formula; space group; case; measured; functional; remark; result
tetragonal Zr₂Nb₂CN; P4mm, no. 99; V_Zr (q = 0) (next to 1 N), 24 atoms per supercell, pure elements as reference; -; WC; doubtful: it includes the strain energy of another functional's geometry; formation enthalpy 3.07 eV
tetragonal VPO₅; P4/nmm, no. 129; freestanding sheet, 2-layer-thick film; -; PET-OMAD-S+D3(BJ) (machine-learned potential); -; cleavage energy 0.48 J m⁻²
tetragonal SrIrSi(1 0 0) surface; P4/nmm, no. 129; 12.2 Å slab; -; DFT (PBEsol); -; theoretical band gap 0.00 eV
Zr3Ti3GeSi2; P31m; neutral Ti vacancy, 27-atom cell; -; r2SCAN meta-GGA; -; "average outward displacement of the defect's nearest neighbors -0.017 Å; largest displacement of a host atom 0.178 Å"
orthorhombic Ba₃Sr₅S₈; Amm2, no. 38; -; -; HSE06 hybrid DFT; -; "ρ_calc 3.905 g cm⁻³; average nearest-neighbour interatomic distance 3.068 Å; a-axis length 7.502 Å; b 8.508 Å; c 14.74 Å; average distance d_avg from Ba to the 6 nearest atoms 3.108 Å"
tetragonal PdNi₂Al₃(1 1 0) surface; P4/mmm, no. 123; 4.1 Å slab; -; MACE-MPA-0 (machine-learned potential); -; surface energy 1.46 J m⁻²
monoclinic RuNi₄Al₅(1 1 0) surface; C2/m, no. 12; 7.7 Å slab; -; r2SCAN+rVV10; -; surface energy 2.29 J m⁻²
orthorhombic SiO₂; Ibam, no. 72; Ga_Si (site 1 of 2), 1 out of 18; -; DFT (PBEsol); -; "net μ_spin per cell 1 μ_B; max. atomic spin moment m_s 0.121 μ_B"
orthorhombic Ag₃TeSe₄(1 1 0) surface; Pmn2₁, no. 31; 11.0 Å slab; -; mBEEF; -; E_vac − E_VBM 5.70 eV
YbCdSn; P-62m; (10-10) surface, 6.5 Å film; -; r2SCAN meta-GGA; doubtful; density of states within about 0.2 eV of the Fermi energy 2.391 states/eV per atom
trigonal Sn₂PbP₂Se₆; P-3, no. 147; -; -; PET-OMAD-S (machine-learned potential); -; B_0 37 GPa
tetragonal Zr₂ZnAl; I4/mmm, no. 139; -; -; r2SCAN+SOC; -; volume per atom 18.8 A^3/atom
orthorhombic MoVSe₄; Pmma, no. 51; Bi_Se (next to 1 Mo and 2 V), 1 out of 16; -; rVV10; doubtful: the cells may be in different spin or electronic states, so their differences needn't come from the stated change; density of states within about 0.4 eV of the Fermi energy 0.618 states/eV per atom
cubic Pd₃TlH; Pm-3m, no. 221; Hg_Tl, 1 out of 7; -; DFT (PBEsol); doubtful: the average over energy may be far from the value at the Fermi level itself, and can even change the other way; density of states within about 0.4 eV of the Fermi energy 0.298 states/eV per atom
trigonal Pt₇ZnCu; P312, no. 149; -; -; PET-OMAD-S (machine-learned potential); -; "transverse acoustic velocity v_T in polycrystalline form 1.929 km/s; Debye characteristic temperature from elastic data 265.6 K"
orthorhombic TiSn₂; Fddd, no. 70; V_Ti (q = 0), supercell size: 36 atoms, chemical potential limit: Ti-rich; -; N12; doubtful: it includes the strain energy of another functional's geometry; formation enthalpy 2.18 eV
orthorhombic WVO₄(0 1 0) surface; Pbcn, no. 60; 5.5 Å slab; -; r2SCAN meta-GGA; not the ground state; surface energy 1.16 J m⁻²
La3GeN; -; (100) film, about 10 Å thick (on the ordered crystal's own axes), with Gd for the outermost La; -; r2SCAN meta-GGA; -; net magnetization 1.06 μB/atom
tetragonal ZrWN; P4/nmm, no. 129; Nᵢ (q = 0), 24-atom simulation cell; -; HSE12; -; density of states within about 0.4 eV of the Fermi energy 0.443 states/eV per atom
rhombohedral SrCoGe₂(11-20) surface; R-3m, no. 166; 4.0 Å slab; -; vdW-DF-cx; -; max. atomic spin moment m_s 0.001 μ_B
GeO₂; -; (001) slab, roughly 10 Å in thickness, outermost O sites occupied by Te; -; SOGGA; doubtful; E_vac − E_F 5.30 eV
B20 NiSi; -; Zn_Si, 1 out of 16; -; rMS-RPBEl; doubtful: the average over energy may be far from the value at the Fermi level itself, and can even change the other way; density of states within about 0.4 eV of the Fermi energy 0.308 states/eV per atom
rhombohedral TiNb₅C₃; R3, no. 146; -; -; SOGGA; -; density of states within about 0.4 eV of the Fermi energy 0.619 states/eV per atom
monoclinic Sc₂MnS₄; C2/m, no. 12; -; Sc2MnS4 (cubic spinel, Fd-3m): ordered moment 5.27 μB (single crystal, for Mn, 1.38 K, single-crystal neutron diffraction refinement); mBEEF; -; max. atomic spin moment m_s 4.419 μ_B